First-principles data

Crystal  Symmetry  System  Theory  Remark  Result  measured
Ga2Al4As3Sb3  P3m1  -  DFT (PBEsol)  -  formation enthalpy -0.20 eV atom⁻¹  -
Rb2KNb3O9  P3m1  at p = 12 GPa  mBJ  -  onset of the high-absorption region (α ≥ 10/μm) 3.790 eV; 589 nm reflectivity 15.89 %; refractive index at 589 nm 2.326; extinction coefficient κ (λ = 589 nm) 0.000; refractive index at 193 nm 0.772; extinction coefficient κ (λ = 193 nm) 1.321  -
Zn2CuGaSe4  Amm2  -  SCAN  -  calculated E_gap 0.00 eV  -
C2H4O2SSe  Pc  at 3 GPa  rVV10  -  atomic volume 10.3 Å³/atom  C2H4O2SSe (Pc) at ambient pressure: volume = 11.87 Å³/atom (173 K, diffraction)
C  C2/m  under uniaxial strain of +1% in the [100] direction  SCC-DFTB (tight binding)  -  calculated direct gap Eg,dir 7.250 eV  unstrained C (Fd-3m): smallest direct gap = 7.3 eV (ultraviolet reflectance with Kramers-Kronig analysis)
Sn4SSeTe2  Cmmm  at p = 2 GPa  N12  -  atomic volume 27.5 Å³/atom  -
YFe2Al2  I4/mmm  -  r2SCAN meta-GGA  -  bulk modulus K 89 GPa  -
Ca4RuO6  R-3c  -0.8% uniaxial strain along [0001]  r2SCAN meta-GGA  -  lattice constant a 9.398 Å; cell length c 11.00 Å; ρ_calc 4.230 g/cm3; mean nearest-neighbor separation 2.144 Å; minimum first-shell distance around O 2.015 Å; longest O bond length in the first coordination shell 2.015 Å  -
Nb3Ni2Si3Ge  Cm  -  HSE06 hybrid DFT  -  atomic volume 14.1 Å³/atom  -
C4H5IN2O  P-1  at p = 4 GPa  rVV10  doubtful: the cell isn't fully relaxed  direction-averaged hole mass mh (harmonic mean) 2.322 m0  -
ordered Hf0.5Ti0.5Pt5  C2/m  -  DFT (PBEsol)  -  atomic volume 15.2 Å³/atom  -
NaGaSbH  P63mc  -  HLE16  -  effective mass of electrons 0.10 m0  -
CsNa2Au3Sb2  R-3m  -  HSE06 hybrid DFT  -  calculated E_gap 0.90 eV  -
Cu2AlGaSSe3  P1  -  evGW0@r2SCAN  -  calculated E_gap 1.57 eV  -
Mn5FeC2  Pmn21  -  r2SCAN meta-GGA  -  calculated E_gap 0.00 eV  -
NbCu3  Fm-3m  -  r2SCAN meta-GGA  -  ρ_calc 8.957 g/cm3; mean nearest-neighbor separation 2.575 Å; lattice constant a 5.946 Å; average Nb-site bond length (8 nearest neighbors) 2.575 Å  -
CoAu5  P4/mmm  biaxial ε∥ = +0.75%, (001) plane  MACE-MPA-0 (machine-learned potential)  -  total energy per atom referenced to zero strain 0.385 meV/atom; mean biaxial stress (tension positive) 0.469 GPa  -
X2-Y2SiO5  -  ε_biax = +2% in the (001) plane, all other strains zero  r2SCAN meta-GGA  -  total energy per atom referenced to zero strain 8.258 meV/atom; mean biaxial stress (tension positive) 5.269 GPa  -
YPd4Cu2Cd  R-3m  -  r2SCAN meta-GGA  -  ρ_calc 9.748 g/cm3; mean nearest-neighbor separation 2.705 Å; lattice constant a 4.474 Å; cell length c 22.23 Å; average Cd-site bond length (8 nearest neighbors) 2.715 Å  -
Bi2S2Se  Immm  -  r2SCAN0  -  calculated E_gap 1.96 eV  -
Ba2GaNbO6  Fm-3m  -  MACE-MPA-0+D3(BJ) (machine-learned potential)  -  formation enthalpy -2.84 eV atom⁻¹  -
Pb3SnTe4  C2/m  -  M06-SX  -  calculated direct gap Eg,dir 1.001 eV  -
Sn3SeTe2  P-3m1  under uniaxial strain of -1% in the [0001] direction  WC  -  atomic volume 29.2 Å³/atom  -
Cd4HgZnTe6  P3m1  under uniaxial strain of +1% in the [0001] direction  B3LYP  -  calculated direct gap Eg,dir 1.344 eV  -